When ordered Sn₀.₅Ge₀.₅S₂ [Pban] is calculated with r2SCAN+rVV10, the formation energy is -0.4 eV per atom.
When Th₂LaKTe₄(011̄8) surface [R3̄m] is calculated with r²SCAN, the work function is 2.7 eV.
When Ga₃Zn₅MgSb₃N₁₂ [Pc] is calculated with r²SCAN, the electronic permittivity by r2SCAN is 6.12.
When IrP₃O₉ [P6̄c2] is calculated with r2SCAN+rVV10, the volume is 13 Å³ per atom.
We ran r²SCAN on Nb₃SrBr₉ [P1̄] and found that its bulk modulus is 9 GPa.
We ran r²SCAN on a neutral O vacancy defect in Ir₃Pb₃O₁₁ [Pn3̄] (in the oxygen-rich limit) and found that its formation energy is -0.2 eV.
We ran r²SCAN on Cu₃W₇Zr₂ [P4/mmm] and found that its bulk modulus is 212 GPa.
When zinc tetrafluoroberyllate (ZnBeF₄) [I4₁/a] is calculated with r²SCAN, the formation energy is -3.0 eV per atom.
When Heusler SnMnPd₂ is calculated with r²SCAN, the largest atomic moment is 4.21 μB, the magnetisation is 0.78 T and the size of the spin polarisation at Fermi level is 10 %. In the lab, it shows an ordered moment of 4.23 μB (for Mn, magnetic and neutron diffraction study) and a saturation moment per atom of 1.058 μB (saturation magnetisation).
We ran r²SCAN on La₂RaO₄ [Pnma] and found that its density is 7.27 g/cm³, its energy above competing phases is -22 meV/atom and its cohesive energy is 6.33 eV/atom.
When Al₆W [Cmcm] is calculated with r²SCAN, the bulk modulus is 105 GPa.
We ran PBEsol on InRuThH₂ [P6₃/mmc] and found that its net magnetic moment is 0.0 μB per atom.
We ran r²SCAN on PbSbF7 [P-1] and found that its formation energy is -2.6 eV per atom.
We ran r²SCAN on Ag₂SiS₃(001) surface [P2₁/c] and found that its surface energy is 0.2 J/m².
We ran r2SCAN+D4 on Cu2HfI6 [P1] and found that its theoretical least direct gap is 1.82 eV.
We ran r2SCAN+rVV10 on ordered Mg₀.₅Cd₀.₅Te(112̄0) surface [R3m] and found that its ionization potential is 5.8 eV.
We ran a search for surface states (r2SCAN) on strontium dialuminate (SrAl₄O₇) [C2/c] (remark: may differ on a face or cut of like energy) and found that its theoretical part of the gap that surface states fill is 0.65 eV, its theoretical reach of filled surface states into the gap is 0.07 eV and its theoretical reach of empty surface states into the gap is 0.58 eV.
When Ir₂Ni₁₀Y₃Ca₂ [Imm2] is calculated with r²SCAN, the formation energy is -0.3 eV per atom.
When AlGaBe₂As₂Te₂ [Pm] is calculated with r2SCAN+rVV10, the bulk modulus is 67 GPa.
When a N-on-O substitution in SnZrO₃ [P2₁/c] is calculated with the study of a defect (r2SCAN+rVV10, against HSE06's band edges, with one trapped carrier's self-interaction removed), the defect's formation energy in mid-gap, under the growth that favours it is 1.54 eV.
We ran r²SCAN on TiInCuS₄ [Imma] and found that its volume is 19 Å³ per atom.
When Ga₃Tl₂Li₃K₄F₁₈ [Immm] is calculated with DD-r2SCANH with spin-orbit coupling, the theoretical band gap is 8.1 eV.
When Ba24IrSb7(BO3)8 [P-3m1] is calculated with HSEsol, the volume is 24 Å³ per atom.
We ran a search for surface states (r2SCAN) on AuAgRaGeS₄ [P2₁] and found that its theoretical reach of empty surface states into the gap is 0.00 eV, its theoretical reach of filled surface states into the gap is 0.00 eV and its theoretical part of the gap that surface states fill is 0.00 eV.
We ran r²SCAN on ZnLa₃Ba₂S₄ [I4/mmm] and found that its formation energy is -1.9 eV per atom.
We ran r²SCAN on Cu₂Ni₉NbLi₂Sb₄ [I4/mmm] and found that its volume is 14 Å³ per atom.
We ran r²SCAN on Hg₂Pd₅Pa [P4/mmm] and found that its volume is 18 Å³ per atom.
When La₄O₄N [R3̄m] is calculated with r2SCAN+rVV10, the shear modulus is 56 GPa and the Young's modulus is 146 GPa.
We ran r2SCAN+U on MoSi₂O₇ [Cc] and found that its density is 2.99 g/cm³ and its energy above competing phases is 38 meV/atom.
We ran r2SCAN+rVV10 on In₄Cd₂Li₃NaS₁₀ [P2₁] and found that its theoretical band gap is 2.4 eV.
When Pd₂Ir₃Mn₃ [P4mm] is calculated with r²SCAN, the density is 14.01 g/cm³, the cohesive energy is 5.27 eV/atom and the states at Fermi level is 0.626 per eV per atom.
When Zr3Al2Si [Cmcm] is calculated with r²SCAN, the net magnetic moment is 0.0 μB per atom.